DFT results

LiAlSi in F-43m by PET-OMAD-S (machine-learned potential) -> shear modulus (Hill average) 50.71 GPa, Young's modulus (Hill average) 121.4 GPa, elastic constant C11 126.1 GPa, elastic constant C12 37.24 GPa, elastic constant C44 55.37 GPa, Poisson's ratio (Hill average) 0.197
Fr2AsOCl4F in I4mm, -1.6% [001] uniaxial strain by PET-MAD-S 1.6 (machine-learned potential) -> lowest optical phonon at the zone centre (negative if imaginary) -57.15 cm⁻¹
B2 iron monosilicide, (110)-plane biaxial strain: -2% by PBEsol (remark: doubtful: the average over energy may be far from the value at the Fermi level itself, and can even change the other way) -> density of states within about 0.2 eV of the Fermi level 0.319 states/eV per atom
Nb6RuAu in Pm-3 by rSCAN -> computed band gap 0.0 eV
ordered MgS0.2Se0.8 in I4/mmm, (001)-plane biaxial strain: +0.75% by evGW@r2SCAN -> computed band gap 3.5 eV
Ga2AlNP2 in Imm2, (001)-plane biaxial strain: -3% by PET-OMAD-S+D3(BJ) (machine-learned potential) -> energy relative to the unstrained cell 13.95 meV/atom, mean in-plane stress, positive in tension -4.739 GPa
NbCoNiAl in F-43m, at a pressure of 4.5 GPa by SevenNet-l3i5 (machine-learned potential) -> volume 13 Å³ per atom
MgGeN2 (magnesium germanium nitride) in P3m1, -3% [0001] uniaxial strain by HSE06 -> computed smallest direct gap 1.474 eV; vs expt.: MgGeN2 (Pna21): band gap 4.28 eV (film, optical transmittance)